First-principles data

With PBEsol, we obtain for Ni3CuAl4 [No. 166] (-1% (0001) biaxial strain) a volume of 12 Å³ per atom.
With SevenNet-0 (machine-learned potential), we obtain for VP2O7 [No. 4] (+1.2% (100) biaxial strain) a volume of 13 Å³ per atom. Measurements on unstrained VP2O7 (P21) find a volume of 12.38 Å³/atom (diffraction).
Calculations on Ni3Cu4 [No. 139] (at p = 16 GPa) with PBEsol yield a volume of 10 Å³ per atom.
With PET-OMat-S (machine-learned potential), we obtain for wurtzite aluminium nitride (uniaxial strain ∥ [0001]: -1.6%) a volume of 11 Å³ per atom. When unstrained AlN (P63mc) is measured, the volume is 10.43 Å³/atom (diffraction).
With PET-OMat-S (machine-learned potential), we obtain for NbWGeSi3 [No. 38] a volume of 15 Å³ per atom.
Calculations on ordered W0.75Mo0.25O3 [No. 47] with MACE-MPA-0 (machine-learned potential) yield a volume of 14 Å³ per atom.
Calculations on Ni5Au2 [No. 12] (-2% (001) biaxial strain) with MACE-MPA-0 (machine-learned potential) yield a volume of 13 Å³ per atom.
Calculations on CdPd [No. 221] with PBE yield a volume of 18 Å³ per atom. Experimentally, CdPd (P4/mmm) has a volume of 16.64 Å³/atom (diffraction).